With optB86b-vdW, we obtain for bismuth substituting for tin (site 2 of 2) in a sheet of Sn3SiS8 (1 out of 6) a computed maximum gap around the Fermi energy of 0.876 eV and a computed energy of the lowest unoccupied state relative to the highest occupied state of 0.000 eV. Calculations on TiSrO3 (space group P4/mmm) (at a (001) biaxial strain of +1.5%) with PBE0 yield a computed maximum gap around the Fermi energy of 4.019 eV and a computed energy of the lowest unoccupied state relative to the highest occupied state of 4.019 eV. Experimentally, unstrained TiSrO3 (Pm-3m) has a band gap of 3.2 eV (bulk). With hybrid DFT (HSE06), we obtain for BiSbO4 (space group Cmmm) a computed maximum gap around the Fermi energy of 2.016 eV and a computed energy of the lowest unoccupied state relative to the highest occupied state of 2.016 eV. Calculations on SnPb2I6 (space group P-3m1) with r2SCANh yield a computed maximum gap around the Fermi energy of 2.702 eV and a computed energy of the lowest unoccupied state relative to the highest occupied state of 2.702 eV. With DFT (r2SCAN), we obtain for lead substituting for scandium in layered hexagonal ScN (1 out of 16) a computed maximum gap around the Fermi energy of 0.523 eV and a computed energy of the lowest unoccupied state relative to the highest occupied state of 0.000 eV. Measurements on undoped ScN (Fm-3m) find a band gap of 0.9 eV. Calculations on a neutral sulfur-site vacancy in hexagonal CdS (36-atom host supercell) with r2SCAN0 yield a computed maximum gap around the Fermi energy of 3.497 eV and a computed energy of the lowest unoccupied state relative to the highest occupied state of 3.497 eV. Measurements on undoped CdS (P63mc) find a band gap of 2.4 eV (295 K). Calculations on antifluorite Mg2Ge (space group Fm-3m) with HSEsol yield a computed maximum gap around the Fermi energy of 0.511 eV and a computed energy of the lowest unoccupied state relative to the highest occupied state of 0.511 eV. As measured, Mg2Ge (Fm-3m) has a band gap of 0.57 eV (CaF2 type, indirect, optical). With HSEsol, we obtain for InScO3 (space group R-3) a computed maximum gap around the Fermi energy of 4.732 eV and a computed energy of the lowest unoccupied state relative to the highest occupied state of 4.732 eV. Calculations on antimony substituting for silicon in Cs2SiF6 (space group Fm-3m) (1 out of 4) with PBE+D3 yield a computed maximum gap around the Fermi energy of 3.434 eV and a computed energy of the lowest unoccupied state relative to the highest occupied state of 0.404 eV. With GFN1-xTB (tight binding), we obtain for tellurium substituting for chlorine in zinc blende CuCl (space group F-43m) (1 out of 16) a computed maximum gap around the Fermi energy of 1.736 eV and a computed energy of the lowest unoccupied state relative to the highest occupied state of 0.000 eV. When undoped CuCl (F-43m) is measured, the band gap is 3.4 eV (4 K). With DFT (PBEsol), we obtain for a neutral lithium-site vacancy (site 3 of 5) in Li5PCl2 (space group P2/m) (32-atom host supercell) a computed maximum gap around the Fermi energy of 1.738 eV and a computed energy of the lowest unoccupied state relative to the highest occupied state of 0.000 eV. Calculations on a neutral Cu interstitial in SnPbGe2Se4 (space group Pm) (32-atom cell) with r2SCAN+rVV10 yield a computed maximum gap around the Fermi energy of 0.747 eV and a computed energy of the lowest unoccupied state relative to the highest occupied state of 0.000 eV. With HSEsol, we obtain for a neutral Mg vacancy in MgAlInTiN4 (space group P3m1) (32-atom cell) (remark: doubtful: the moment doesn't fit the electron count, so bands are partly filled on this k-mesh) a computed maximum gap around the Fermi energy of 0.483 eV, a computed energy of the lowest unoccupied state relative to the highest occupied state of 0.000 eV, a net spin magnetisation per cell of 1.5 Bohr magnetons and a maximum site-projected spin moment of 0.343 Bohr magnetons. With HSE06@PBE, we obtain for neutral antisite calcium on the strontium sublattice (site 2 of 2) in Ca2Sr3O5 (space group C2/m) (30-atom host supercell) a computed maximum gap around the Fermi energy of 5.218 eV and a computed energy of the lowest unoccupied state relative to the highest occupied state of 5.218 eV. Calculations on rutile MnF2 (space group P42/mnm) with B3LYP yield a computed maximum gap around the Fermi energy of 4.991 eV, a computed energy of the lowest unoccupied state relative to the highest occupied state of 4.991 eV and a maximum site-projected spin moment of 4.609 Bohr magnetons. In the lab, MnF2 (P42/mnm) shows a band gap of 9.0 eV (rutile) and an ordered moment of 5 μB (rutile, for Mn). Calculations on a neutral selenium-site vacancy (site 2 of 3) in Mg2SSe (space group Cm) (36-atom host supercell) with revPBE+D3(BJ) yield a computed maximum gap around the Fermi energy of 2.048 eV and a computed energy of the lowest unoccupied state relative to the highest occupied state of 2.048 eV. Calculations on ZnCdTe2 (space group P3m1) with PBE0 yield a computed maximum gap around the Fermi energy of 2.160 eV and a computed energy of the lowest unoccupied state relative to the highest occupied state of 2.160 eV. Calculations on CdMg3Te4 (space group P-43m) with HSE06@PBE yield a computed maximum gap around the Fermi energy of 2.539 eV and a computed energy of the lowest unoccupied state relative to the highest occupied state of 2.539 eV. As measured, CdMg3Te4 (alloy, F-43m) has a band gap of 2.8 eV (film). With DFT (PBE), we obtain for nitrogen substituting for oxygen (site 3 of 4) in ZnMg5O6 (space group P2/m) (x_N = 8.33%) a computed maximum gap around the Fermi energy of 2.684 eV and a computed energy of the lowest unoccupied state relative to the highest occupied state of 0.000 eV. Calculations on selenium substituting for nitrogen in ferroelectric NaNO2 (1 out of 8) with DFT (PBE) yield a computed maximum gap around the Fermi energy of 0.949 eV and a computed energy of the lowest unoccupied state relative to the highest occupied state of 0.570 eV. Experimentally, undoped NaNO2 (Imm2) has an optical gap of 3.14 eV (single crystal, 298 K, approximate, optical absorption edge). With HSE06@PBE, we obtain for neutral antisite selenium on the tellurium sublattice (site 5 of 5) in a sheet of Bi3Sb3Se4Te5 (30-atom host supercell) a computed maximum gap around the Fermi energy of 1.166 eV and a computed energy of the lowest unoccupied state relative to the highest occupied state of 1.166 eV. Calculations on neutral antisite aluminum on the gallium sublattice (site 2 of 2) in AlGa2InO6 (space group R3) (40-atom host supercell) with HSE06@PBE yield a computed maximum gap around the Fermi energy of 4.373 eV and a computed energy of the lowest unoccupied state relative to the highest occupied state of 4.373 eV. Calculations on neutral antisite silicon on the germanium sublattice (site 5 of 9) in Ge9Si (space group Cm) (30-atom host supercell) with HSE06@PBE yield a computed maximum gap around the Fermi energy of 0.953 eV and a computed energy of the lowest unoccupied state relative to the highest occupied state of 0.953 eV. With HSE06@PBE, we obtain for nitrogen substituting for oxygen (site 2 of 4) in NbTaY2O8 (space group C2) (x_N = 6.25%) a computed maximum gap around the Fermi energy of 2.967 eV, a computed energy of the lowest unoccupied state relative to the highest occupied state of 2.002 eV, a net spin magnetisation per cell of 1 Bohr magnetons and a maximum site-projected spin moment of 0.241 Bohr magnetons. With DFT (PBE), we obtain for tellurium substituting for phosphorus (site 2 of 3) in AlIn5P6 (space group P-4m2) (1 out of 12) a computed maximum gap around the Fermi energy of 0.513 eV and a computed energy of the lowest unoccupied state relative to the highest occupied state of 0.000 eV. With DFT (PBE), we obtain for LaYHf2O7 (space group Imma) a computed maximum gap around the Fermi energy of 3.890 eV and a computed energy of the lowest unoccupied state relative to the highest occupied state of 3.890 eV. Calculations on tin substituting for bismuth in a sheet of Bi2Sb2S3Te3 (1 out of 4) with DFT (PBEsol) (remark: doubtful: the moment doesn't fit the electron count, so bands are partly filled on this k-mesh) yield a computed maximum gap around the Fermi energy of 0.213 eV and a computed energy of the lowest unoccupied state relative to the highest occupied state of 0.000 eV. With DFT (r2SCAN), we obtain for SnGeTe2 (space group Cm) (remark: doubtful: the cells may differ in a second way, such as a distortion that only some of them made, so their differences needn't come from the stated change) a computed maximum gap around the Fermi energy of 0.405 eV. With DFT (PBE), we obtain for beta-SiC a computed maximum gap around the Fermi energy of 1.375 eV and a computed energy of the lowest unoccupied state relative to the highest occupied state of 1.375 eV. In experiments on it, the band gap is 2.2 eV (3C, bulk). With DFT (r2SCAN), we obtain for oxygen substituting for nitrogen (site 3 of 4) in In5ScN6 (space group R3) (1 out of 12) a computed maximum gap around the Fermi energy of 0.533 eV and a computed energy of the lowest unoccupied state relative to the highest occupied state of 0.000 eV. With PBE+D3, we obtain for silver substituting for magnesium (site 2 of 2) in Mg4GeSiO8 (space group P3m1) (x_Ag = 25%) a computed maximum gap around the Fermi energy of 2.290 eV and a computed energy of the lowest unoccupied state relative to the highest occupied state of 0.000 eV. Calculations on SnGeO4 (space group I41md) with DFT (LDA) yield a computed maximum gap around the Fermi energy of 1.323 eV and a computed energy of the lowest unoccupied state relative to the highest occupied state of 1.323 eV.